DFT (PBEsol) run on Mg₂Zn₄S₃Te₃ (P3m1, #156), neutral antisite S on the Te sublattice (site 2 of 3), 36-atom supercell finished: calculated maximum bandgap in the neighbourhood of the Fermi energy = 0.734 eV, calculated energy gap between occupied and unoccupied states = 0.734 eV
LAK run on InAlN2 (R3m), Se substituting for N (next to 1 Al and 3 In), 1 in 14 finished: calculated maximum bandgap in the neighbourhood of the Fermi energy = 1.244 eV, calculated energy gap between occupied and unoccupied states = 0.000 eV [observed: Al0.5In0.5N (alloy, wurtzite, P63mc): optical gap = 2.56 eV (film, sputtered on sapphire, degenerate n-type 10^20-10^21 cm-3, Burstein-Moss shifted)]
PBEsol0 run on AlGa3N4 (P3m1) finished: calculated maximum bandgap in the neighbourhood of the Fermi energy = 4.338 eV, calculated energy gap between occupied and unoccupied states = 4.338 eV [observed: Al0.25Ga0.75N (alloy): optical gap = 4.2 eV (film, nanostructure, 10 K, approximate absorption edge, waveguide layer in GaN quantum dot heterostructure, photoluminescence excitation)]
MS2 run on MgCdSTe (P3m1, #156), Li atom occupying a Mg lattice site, 1 in every 9, with +1% equibiaxial strain parallel to (0001) in the ordered crystal's frame finished: calculated maximum bandgap in the neighbourhood of the Fermi energy = 1.023 eV, calculated energy gap between occupied and unoccupied states = 0.000 eV
HSE06 hybrid DFT run on SnSiO₄ (P-42₁m, #113), neutral Sn vacancy, 24-atom supercell finished: calculated maximum bandgap in the neighbourhood of the Fermi energy = 1.136 eV, calculated energy gap between occupied and unoccupied states = 0.859 eV, net magnetic moment of the simulation cell (spin only) = 4 μ_B, largest single-site spin moment (m_max) = 0.666 μ_B
DFT-LDA run on cesium titanium(IV) chloride (Cs₂TiCl₆) (Fm-3m, #225) finished: calculated maximum bandgap in the neighbourhood of the Fermi energy = 2.095 eV, calculated energy gap between occupied and unoccupied states = 2.095 eV [observed: Cs2TiCl6 (Fm-3m): optical gap = 2.54 eV (film, optical absorption onset)]
HSE06@PBE run on GeSi₅N₈ (Pm, #6), neutral antisite Ge on the Si sublattice (site 2 of 5), 28-atom supercell finished: calculated maximum bandgap in the neighbourhood of the Fermi energy = 5.505 eV, calculated energy gap between occupied and unoccupied states = 5.505 eV
r²SCAN+D3(BJ) run on B₂PN (P-4m2, #115) finished: calculated maximum bandgap in the neighbourhood of the Fermi energy = 0.669 eV, calculated energy gap between occupied and unoccupied states = 0.669 eV
RPBE+D3 run on InGa2AlO6 (R3), Sn substituting for Ga (site 2 of 2), 1 in 8 finished: calculated maximum bandgap in the neighbourhood of the Fermi energy = 2.115 eV, calculated energy gap between occupied and unoccupied states = 0.000 eV
HSE06+D3(BJ) run on Cs2SbCl6 (I41/amd), neutral Cs vacancy, 36-atom cell finished: calculated maximum bandgap in the neighbourhood of the Fermi energy = 2.943 eV, calculated energy gap between occupied and unoccupied states = 0.000 eV, net magnetic moment of the simulation cell (spin only) = 1 μ_B, largest single-site spin moment (m_max) = 0.155 μ_B
HSE06@PBE run on HfGe₃O₈ (Cmmm, #65), N atom occupying an O lattice site (site 1 of 3), x_N = 6.25% finished: calculated maximum bandgap in the neighbourhood of the Fermi energy = 3.467 eV, calculated energy gap between occupied and unoccupied states = 3.467 eV, net magnetic moment of the simulation cell (spin only) = 1 μ_B, largest single-site spin moment (m_max) = 0.323 μ_B
AM05 run on wurtzite cadmium(II) sulfide (P6₃mc, #186), Br atom occupying a S lattice site, +0.75% biaxial strain in the (0001) plane, 1/18 doping finished: calculated maximum bandgap in the neighbourhood of the Fermi energy = 1.032 eV, calculated energy gap between occupied and unoccupied states = 0.000 eV [observed: undoped CdS (P63mc): band gap = 2.53 eV (298 K)]
DFT (PBEsol) run on SrCaAsI (Pmm2, #25), (001) biaxial strain ε∥ = +1%, ordered-cell indexing finished: calculated maximum bandgap in the neighbourhood of the Fermi energy = 0.609 eV, calculated energy gap between occupied and unoccupied states = 0.609 eV
DFT (PBEsol) run on γ-CuI (F-43m), S substituting for I, 1 in 16 finished: calculated maximum bandgap in the neighbourhood of the Fermi energy = 1.240 eV, calculated energy gap between occupied and unoccupied states = 0.000 eV [observed: undoped CuI (F-43m): band gap = 3.1 eV (approximate value)]
r2SCAN meta-GGA run on lithium hexafluoroaurate (LiAuF₆) (R-3, #148), Cd atom occupying an Au lattice site, site fraction 1/4 (remark: doubtful) finished: calculated maximum bandgap in the neighbourhood of the Fermi energy = 1.469 eV
HSE06@PBE run on Ca₃PbF₈ (Pm-3m, #221) finished: calculated maximum bandgap in the neighbourhood of the Fermi energy = 6.473 eV, calculated energy gap between occupied and unoccupied states = 6.473 eV
HSE06+D3(BJ)-ATM run on caesium calcium chloride (CsCaCl₃) (Cmmm, #65), Bi atom occupying a Ca lattice site, 1 in every 6, with -1.5% equibiaxial strain parallel to (110) in the ordered crystal's frame finished: calculated maximum bandgap in the neighbourhood of the Fermi energy = 3.058 eV, calculated energy gap between occupied and unoccupied states = 1.791 eV, net magnetic moment of the simulation cell (spin only) = 1 μ_B, largest single-site spin moment (m_max) = 0.296 μ_B
HSE06@PBE run on 2H-tin(IV) sulfide (P-3m1, #164), neutral antisite S on the Sn sublattice, biaxial ε∥ = +1% on (0001), 27 atoms/cell finished: calculated maximum bandgap in the neighbourhood of the Fermi energy = 1.819 eV, calculated energy gap between occupied and unoccupied states = 1.819 eV [observed: SnS2 (P-3m1): band gap = 2.2 eV (n-type)]
PBE+D3 run on Cu₂AlGaSe₄ (I-4, #82), neutral antisite Ga on the Al sublattice, 40-atom supercell finished: calculated maximum bandgap in the neighbourhood of the Fermi energy = 0.491 eV, calculated energy gap between occupied and unoccupied states = 0.491 eV [observed: undoped CuAl0.5Ga0.5Se2 (alloy): band gap = 2.21 eV (single crystal, 10 K, from A exciton series, wavelength-modulated reflectivity)]
DFT (PBE) run on GeBiSbSe₄, P atom occupying a Se lattice site (next to 3 Bi and 3 Sb) in a sheet, site fraction 1/16 finished: calculated maximum bandgap in the neighbourhood of the Fermi energy = 0.258 eV
HSE06 hybrid DFT run on MgZn₂Se₃ (P3m1, #156) finished: calculated maximum bandgap in the neighbourhood of the Fermi energy = 2.652 eV, calculated energy gap between occupied and unoccupied states = 2.652 eV
WC run on HfSi₂N₄ (Cc, #9) finished: calculated maximum bandgap in the neighbourhood of the Fermi energy = 1.833 eV, calculated energy gap between occupied and unoccupied states = 1.833 eV
PBE+D3 run on α-quartz silicon dioxide finished: calculated maximum bandgap in the neighbourhood of the Fermi energy = 6.193 eV, calculated energy gap between occupied and unoccupied states = 6.193 eV [observed: band gap = 9.0 eV (quartz, approximate)]
HSE06 hybrid DFT run on MoSTe, neutral S vacancy in a sheet, under +1% of biaxial strain in its plane, 36-atom cell finished: calculated maximum bandgap in the neighbourhood of the Fermi energy = 0.899 eV, calculated energy gap between occupied and unoccupied states = 0.899 eV